{"compound": "CeCo9Ge4", "space_group": "I4/mcm", "method": "DFT (r2SCAN)", "volume per atom [Å^3/atom]": 13.2}
{"compound": "monoclinic Rb4HgS3", "space_group": "Cc, No. 9", "method": "DFT (r2SCAN)", "volume per atom [Å^3/atom]": 36.0}
{"compound": "Ag3FeV2O8", "space_group": "C2/c", "method": "r²SCAN+U", "volume per atom [Å^3/atom]": 12.8, "measured": "volume 12.84 Å³/atom (293 K, diffraction)"}
{"compound": "tetragonal Ti4CoBi2", "space_group": "I4/mcm, No. 140", "method": "DFT (r2SCAN)", "volume per atom [Å^3/atom]": 19.4}
{"compound": "monoclinic iron(III) niobate", "space_group": "P2/c, No. 13", "method": "DFT (r2SCAN)", "volume per atom [Å^3/atom]": 10.9, "measured": "volume 10.82 Å³/atom (diffraction)"}
{"compound": "tetragonal LiSiBO4", "space_group": "I-4, No. 82", "method": "r²SCANh", "volume per atom [Å^3/atom]": 9.3, "measured": "volume 9.29 Å³/atom (diffraction)"}
{"compound": "Gd3(BO3)S3", "space_group": "P-1", "method": "DFT (r2SCAN)", "volume per atom [Å^3/atom]": 16.9, "measured": "volume 16.86 Å³/atom (293 K, diffraction)"}
{"compound": "orthorhombic Ti4GeC2", "space_group": "Cmcm, No. 63", "method": "DFT (r2SCAN)", "volume per atom [Å^3/atom]": 12.9}
{"compound": "rhombohedral Cs2Ba(SeO3)2", "space_group": "R-3m, No. 166", "method": "DFT (r2SCAN)", "volume per atom [Å^3/atom]": 21.8}
{"compound": "tetragonal TaAu", "space_group": "P4/mmm, No. 123", "method": "DFT (r2SCAN)", "volume per atom [Å^3/atom]": 17.3}
{"compound": "half-Heusler YPdSb", "method": "r²SCAN+rVV10", "volume per atom [Å^3/atom]": 23.4}
{"compound": "tetragonal BaYSb", "space_group": "I4/mmm, No. 139", "system": "without spin polarization", "method": "DFT (r2SCAN)", "volume per atom [Å^3/atom]": 36.4}
{"compound": "orthorhombic TmCrB4", "space_group": "Pbam, No. 55", "method": "DFT (r2SCAN)", "volume per atom [Å^3/atom]": 9.6}
{"compound": "rhombohedral Y2CoRu3", "space_group": "R-3m, No. 166", "method": "DFT (r2SCAN)", "volume per atom [Å^3/atom]": 17.1}
{"compound": "Be2Si2As3P", "space_group": "C2", "method": "DFT (r2SCAN)", "volume per atom [Å^3/atom]": 18.3}
{"compound": "orthorhombic Ca4NiZn3", "space_group": "Pmm2, No. 25", "method": "DFT (r2SCAN)", "volume per atom [Å^3/atom]": 25.0}
{"compound": "orthorhombic BaGaF5", "space_group": "P2_12_12_1, No. 19", "method": "DFT (r2SCAN)", "volume per atom [Å^3/atom]": 13.9, "measured": "volume 14.02 Å³/atom (diffraction)"}
{"compound": "tetragonal Li2SrSiSe4", "space_group": "I-42m, No. 121", "method": "r²SCAN+rVV10", "volume per atom [Å^3/atom]": 23.3}
{"compound": "Sm2Pt3Ge5", "space_group": "Ibam", "method": "DFT (r2SCAN)", "volume per atom [Å^3/atom]": 18.9}
{"compound": "SrAuZn2Ge", "space_group": "I4mm", "method": "DFT (r2SCAN)", "volume per atom [Å^3/atom]": 20.5}
{"compound": "Bi2In2Te5", "space_group": "P-3m1", "method": "r²SCAN+rVV10", "volume per atom [Å^3/atom]": 32.5}
{"compound": "monoclinic niobium ditelluride", "space_group": "C2/m, No. 12", "method": "rev-vdW-DF2", "volume per atom [Å^3/atom]": 26.2, "measured": "volume 26.20 Å³/atom (diffraction)"}
{"compound": "monoclinic Ca2FeRhO6", "space_group": "P2_1/c, No. 14", "method": "r²SCAN+U", "volume per atom [Å^3/atom]": 11.2}
{"compound": "TiW3", "space_group": "Immm", "method": "DFT (r2SCAN)", "volume per atom [Å^3/atom]": 15.8}